Calculations on SnIn2S2Te2 in I-4m2 with LDA yield an electronic density of states near the Fermi level (within about 0.2 eV) of 0.279 states/eV per atom.

Calculations on MnGeO₄ in Cmmm (at the lattice parameters of MnSnO₄) with r²SCAN (remark: doubtful) yield an electronic density of states near the Fermi level (within about 0.2 eV) of 0.013 states/eV per atom.

With MACE-MPA-0 (machine-learned potential), we obtain for PdPtGeSi in Pm (-3.6% [001] uniaxial strain) a strain energy of 10.36 meV/atom and a σ (uniaxial, tension positive) of -6.036 GPa.

Calculations on CsTiOSe in Pmm2 with vdW-DF2 yield a calculated electronic band gap of 0.0 eV.

With r²SCAN, we obtain for half-Heusler TaFeSb (remark: without LO-TO splitting) a highest Γ-point phonon frequency of 275 cm-1.

With PBE0@PBE, we obtain for Tl₂TeCl₆ in Fm3̄m (+1% [001] uniaxial strain) a calculated smallest valence-to-conduction band gap at the same k-point of 4.009 eV.

With GGA-PBEsol, we obtain for a two-dimensional (2D) nanosheet of SnHfS₄ an E_vac − E_VBM of 6.5 eV.

Calculations on trigonal GST124 ([112̄0]–[11̄00] shear strain: +1.8%) with GGA-PBE yield an avg. NN distance rNN of 2.999 Å, a shortest Ge nearest-neighbour distance of 2.979 Å and a longest Ge–neighbour distance in the first coordination sphere of 2.997 Å.

With GGA-PBEsol, we obtain for 2H-silicon carbide in P6₃mc (biaxially strained by +1.5% in the (101̄0) plane) a static relative permittivity of 11. Experimentally, unstrained SiC (6H, P63mc) has a static permittivity of 9.7.

With PBE+U, we obtain for YFeGe₂O₇ in C2/m a cell length a of 10.84 Å, a cell length b of 8.685 Å, a c lattice constant of 6.729 Å and a β angle of the conventional unit cell of 117.0 deg.

With r2SCAN+D3(BJ), we obtain for rock salt cesium chloride a calculated smallest valence-to-conduction band gap at the same k-point of 5.564 eV. When CsCl (Pm-3m) is measured, the band gap is 8.4 eV (approximate, exciton absorption not clearly separated, optical absorption).

With GGA-PBEsol, we obtain for TiNbSi₂ in Cmmm (biaxially strained by +2.4% in the (001) plane) (remark: without LO-TO splitting) a highest Γ-point phonon frequency of 378 cm-1.

With GGA-PBE, we obtain for InGaPAs in Pmm2 (+1% biaxial strain in the (100) plane, other dimensions held) an avg. NN distance rNN of 2.502 Å, a shortest P nearest-neighbour distance of 2.449 Å and a longest P–neighbour distance in the first coordination sphere of 2.592 Å.

With GGA-PBE, we obtain for rutile-type magnesium fluoride (biaxially strained by -2% in the (001) plane) a calculated electronic band gap of 7.0 eV. Measurements on unstrained MgF2 (P42/mnm) find a band gap of 12.4 eV (reflectance).

Calculations on Li2Sn in Fm-3m with r²SCAN yield an electronic density of states near the Fermi level (within about 0.2 eV) of 0.630 states/eV per atom and an average Fermi velocity of 6.757 10⁵ m/s.

Calculations on rhombohedral Sb in R-3m with GGA-PBEsol yield a highest phonon frequency at q = 0 for the cell used in the calculation of 140.9 cm-1.

With LDA, we obtain for Mg2ZnHgSTe3 in Pmm2 (-1% biaxial strain in the (001) plane) a me* of 0.10 m₀.

With optB88-vdW, we obtain for NaFeSn2O6 in C2/c (+1.6% biaxial strain in the (001) plane) (remark: not the ground state) a calculated electronic band gap of 0.4 eV.

With SevenNet-0 (machine-learned potential), we obtain for In₈MoSSe₆ in P3m1 (remark: doubtful: it includes the strain energy of another functional's geometry) a formation enthalpy of -0.3 eV/atom.

Calculations on MgCdSn₂O₆ in R3 with GGA-PBEsol yield a cell volume per atom of 12 A^3/atom.

Calculations on In₃Ga₂AlSb₆ in P3m1 with PET-MAD-S 1.6 (machine-learned potential) yield a lowest ω_opt(Γ) (< 0 if imaginary) of 25.76 cm-1.

Calculations on Pb₂AlTaO₆ in P4/mmm with GGA-PBE (remark: doubtful: it includes the strain energy of another functional's geometry) yield a formation enthalpy of -2.2 eV/atom.

Calculations on Co₄Zr₃Ge₆ in I4/mmm with GGA-PBE yield a maximum local spin moment of 0.000 μB.

With LDA, we obtain for ZrMoSe₃Te in P3m1 an electronic density of states near the Fermi level (within about 0.2 eV) of 0.417 states/eV per atom.